compound & space group & case & method & remark & result & observed \\
\hline
ordered Sn0.25Si0.75 & P-4m2, no. 115 & +0.75% uniaxial strain along [110] & DFT (PBE) & - & atomic volume 23.9 Å3/atom & - \\
W3GeSi5 & Imm2, no. 44 & - & DFT (PBE) & - & ΔE_f -0.26 eV atom⁻¹ & - \\
YAlN2 & C2/m, no. 12 & - & rev-vdW-DF2 & - & computed direct band gap 2.007 eV & - \\
Ni3Fe & C2/m & - & WC & - & electronic density of states near the Fermi level (within about 0.2 eV) 1.168 states/eV per atom; average Fermi velocity 2.559 10⁵ m/s; near-E_F spin polarization -71.34 %; largest on-site spin moment 2.614 μ_B & Ni3Fe (phase not stated): ordered moment = 2.91 μB (for Fe) \\
IrPd3Si4 & Pm, no. 6 & +3% uniaxial strain along [001] & DFT (PBE) & - & atomic volume 15.0 Å3/atom & - \\
TaMoIr3Co3 & Amm2 & +1.5% biaxial strain in the (010) plane & r2SCAN meta-GGA & - & electronic density of states near the Fermi level (within about 0.2 eV) 0.713 states/eV per atom & - \\
PdPtGeSi & P4mm & - & SCAN & doubtful: it includes the strain energy of another functional's geometry & ΔE_f -0.54 eV atom⁻¹ & - \\
Ta3Nb5N8 & P3m1 & -3% biaxial strain in the (0001) plane & DFT (PBEsol) & - & atomic volume 10.1 Å3/atom & - \\
rock-salt tantalum(IV) carbide & Fm-3m, no. 225 & - & DFT (PBEsol) & - & ρ 14.61 g/cm3; mean distance to the closest neighbouring atom 2.222 Å; a 4.444 Å; ⟨d⟩ from the Ta site to its 6 NNs 2.222 Å & density = 14.65 g/cm³ (NaCl type, X-ray), a = 4.455 Å \\
PtIn2 & Fm-3m & -2% biaxial strain in the (001) plane & PET-OMat-S (machine-learned potential) & - & energy relative to the unstrained structure 5.599 meV atom⁻¹; mean biaxial stress (tension positive) -2.069 GPa & - \\
GeS & - & sheet & HSE06 hybrid DFT & - & computed direct band gap 1.940 eV & - \\
cubic disilver oxide & Pn-3m, no. 224 & +1.6% uniaxial strain along [110] & DFT (PBE) & - & atomic volume 18.5 Å3/atom & unstrained Ag2O (Pn-3m): volume = 17.50 Å³/atom (diffraction) \\
BiSbSTe2 & - & free-standing 2D crystal & HSEsol & - & computed band gap 1.21 eV & - \\
ordered GeSe0.5Te0.5 & Cm, no. 8 & -1% biaxial strain in the (010) plane & r2SCAN meta-GGA & - & average electron effective mass 0.22 m₀ & - \\
Mg3Al2N4 & C2/c, no. 15 & +1.2% uniaxial strain along [100] & r2SCAN0 & - & computed direct band gap 5.242 eV & - \\
CuAl2-type dimolybdenum boride & - & -1% biaxial strain in the (001) plane & DFT (PBEsol) & - & electronic density of states near the Fermi level (within about 0.2 eV) 0.677 states/eV per atom; energy relative to the unstrained structure 4.153 meV atom⁻¹; mean biaxial stress (tension positive) -5.283 GPa & - \\